{"formula": "cadmium thallium fluoride (CdTlF6)", "sg": "P-1", "xc": "BEEF-vdW", "formation energy from the elements [eV per atom]": -1.73}
{"formula": "NiAs-type MgSe", "case": "under biaxial strain of +1% in the (0001) plane", "xc": "r²SCAN", "a-axis length [Å]": 3.879, "lattice constant c [Å]": 6.381, "mass density [g/cc]": 4.125, "avg. NN distance r_NN [Å]": 2.750, "distance from magnesium to the closest atom in its first coordination shell [Å]": 2.750, "distance from Mg to its farthest first-shell neighbor [Å]": 2.750, "observed": "unstrained MgSe (rock salt, Fm-3m): density = 4.21 g/cm³"}
{"formula": "Zr4CN3", "sg": "R-3m", "case": "at 9 GPa", "xc": "PET-MAD-S 1.6 (machine-learned potential)", "wavenumber of the lowest-lying optical phonon at the Brillouin zone centre (negative if imaginary) [cm^-1]": 125.0}
{"formula": "magnesium mercury oxide (MgHgO2)", "sg": "R-3m", "xc": "DD-RSH-CAM", "calculated band gap E_g [eV]": 4.09}
{"formula": "Y-Rh-Ga compound Y2RhGa3", "sg": "Cm", "xc": "r²SCAN", "near-Fermi-level density of states (DOS, window half-width ≈ 0.2 eV) [states/eV per atom]": 0.555}
{"formula": "SrAg2PbCl6", "sg": "R-3", "case": "+1.5% uniaxial strain along [1-100]", "xc": "GGA-PBEsol", "strain energy [meV atom⁻¹]": 0.316, "σ (uniaxial, tension positive) [GPa]": 0.236}
{"formula": "YSbO3", "sg": "R3m", "xc": "LDA", "volume per atom [Å^3/atom]": 16.8}
{"formula": "zinc indium aluminum telluride (ZnInAlTe4)", "sg": "I-4", "xc": "optB88-vdW", "remark": "without LO-TO splitting", "highest Γ-point phonon frequency [cm^-1]": 309}
{"formula": "LaZn3Ga", "sg": "I4mm", "xc": "GGA-PBEsol", "volume per atom [Å^3/atom]": 18.9}
{"formula": "lanthanum rhodium germanide (LaRhGe)", "sg": "P4/nmm", "xc": "GGA-PBEsol", "C33 [GPa]": 83.82, "C44 [GPa]": 24.37, "intraband plasma frequency ω_p (isotropic average) [eV]": 2.446, "in-plane Drude plasma frequency [eV]": 2.411, "intraband plasma energy for polarisation parallel to the c axis [eV]": 2.515, "ρ × λ (directional average) [10⁻¹⁶ Ω m²]": 25.78}
{"formula": "ZnTe", "sg": "P63mc", "case": "at 2 GPa", "xc": "RS-DDH", "calculated band gap E_g [eV]": 2.29, "observed": "ZnTe (zinc blende, F-43m) at ambient pressure: band gap = 2.25 eV"}
{"formula": "Zr-Pd-Cu-Sn compound ZrPdCuSn", "sg": "F-43m", "xc": "HSE12s", "wavenumber of the lowest-lying optical phonon at the Brillouin zone centre (negative if imaginary) [cm^-1]": 114.2}
{"formula": "BiISe", "sg": "P63mc", "xc": "rVV10", "formation energy from the elements [eV per atom]": -0.60, "observed": "BiISe (Pnma): formation enthalpy = -102.4 kJ/mol (powder, 298 K, EMF with an ionic-liquid electrolyte)"}
{"formula": "magnesium molybdenum oxide (MgMo2O4)", "sg": "Fd-3m", "case": "at 3 gigapascals", "xc": "BLYP", "calculated band gap E_g [eV]": 0.00}
{"formula": "wolframite-type InVO4", "sg": "P2/c", "case": "-1.5% biaxial strain in the (100) plane", "xc": "r2SCAN+SOC", "strain energy [meV atom⁻¹]": 4.062, "avg. in-plane stress (+ = tension) [GPa]": -3.999}
{"formula": "Mg-Rh-Au compound Mg3Rh2Au", "sg": "Cmmm", "xc": "r²SCAN", "electron-phonon coupling strength λ": 0.106, "average distance an electron travels between collisions at 300 K [nm]": 36.60}
{"formula": "aluminum sulfide (Al2S3)", "sg": "C2/m", "case": "under biaxial strain of -1% in the (001) plane", "xc": "r2SCAN+D3(BJ)", "remark": "without LO-TO splitting", "highest Γ-point phonon frequency [cm^-1]": 557}
{"formula": "Mo-W-Ru-Ni compound Mo2WRu3Ni6", "sg": "C2/m", "case": "under biaxial strain of -2.4% in the (001) plane", "xc": "PET-OMat-S (machine-learned potential)", "volume per atom [Å^3/atom]": 12.3}
{"formula": "potassium copper selenide (KCuSe)", "sg": "Cmcm", "xc": "HSE06", "calculated lowest direct bandgap [eV]": 2.974}
{"formula": "SSn6Te5", "sg": "P-3m1", "xc": "B3LYP", "calculated lowest direct bandgap [eV]": 0.890}
{"formula": "Nb-Ru compound Nb4Ru", "sg": "I4/m", "xc": "WC", "near-Fermi-level density of states (DOS, window half-width ≈ 0.2 eV) [states/eV per atom]": 0.682}
{"formula": "AuTaO3", "sg": "R-3c", "xc": "r²SCAN", "electron effective mass [m_0]": 0.42}
{"formula": "PbFCl-type FISr", "xc": "GGA-PBEsol", "calculated lowest direct bandgap [eV]": 4.332}
{"formula": "gold iron iodide (AuFeI4)", "sg": "I-4", "xc": "r²SCAN", "remark": "not the ground state", "total magnetic moment per atom [μB/atom]": 0.83}